MgZnSe2 (P3m1) by PBEsol -> static dielectric constant κ 8.8
HfSiO₄ (P6̄m2), -1% biaxial strain in the (10-10) plane by HSEsol -> calculated energy gap 6.38 eV [observed: unstrained HfSiO4 (amorphous): band gap 6.0 eV]
Al₂NP (R3m), +1% uniaxial strain along [1-100] by PBEsol -> lattice parameter along the a axis 3.468 Å, length of lattice vector c 17.41 Å, ρ 2.737 g/cm³, avg. NN distance rNN 2.027 Å, minimum first-shell distance around N 1.901 Å, first-shell N bond distance (max.) 2.073 Å
SrSnO3 (Imma), +1.5% biaxial strain in the (001) plane by PBE -> average volume per atom 14.0 Å³ per atom [observed: unstrained SrSnO3 (Pnma): volume 13.13 Å³/atom (diffraction)]
CuFe₇C₂ (P4/mmm), -0.5% biaxial strain in the (001) plane by PET-OMat-S (machine-learned potential) -> average volume per atom 10.6 Å³ per atom
Pb₂SeTe (P3m1) by PBE -> formation energy from the elements -0.38 eV/atom
ZnO (P4/mmm), -1.2% biaxial strain in the (001) plane by rVV10 -> lattice strain perpendicular to the (001) planes -0.154 %
Mo₂S₃Te (P3m1), +4.5% uniaxial strain along [0001] by PBEsol -> calculated energy gap 0.00 eV
inverse spinel Mg₂SnO₄ (Imma), +4.5% shear strain between [010] and [001] by LAK (remark: doubtful) -> harmonic mean of the directional hole effective masses 2.340 m₀
AlBNP (P3m1), on the lattice of GaBNP by PBEsol (remark: without LO-TO splitting) -> ω_max(Γ) 831 1/cm
CoPt (Pm3̄m), at 6 GPa by PBEsol -> magnetic moment 1.14 μB per atom [observed: CoPt (P4/mmm) at ambient pressure: net moment 1.2 μB/atom]
hexagonal GeSb₄Te₇, -2.4% biaxial strain in the (0001) plane by rVV10 (remark: without LO-TO splitting) -> ω_max(Γ) 167 1/cm
cristobalite-type BAsO₄ (I4̄) by PBEsol -> formation energy from the elements -1.71 eV/atom
Lu₂FeGa₈ (P4/mmm) by PBE -> formation energy from the elements -0.41 eV/atom
Ba2TiNbO6 (P4/mmm) by PBE -> formation energy from the elements -2.98 eV/atom
Si₅GeN₈ (Pm), +2.4% uniaxial strain along [010] by PBEsol -> first-shell N bond distance (max.) 1.837 Å, average strain perpendicular to the loading direction -0.466 %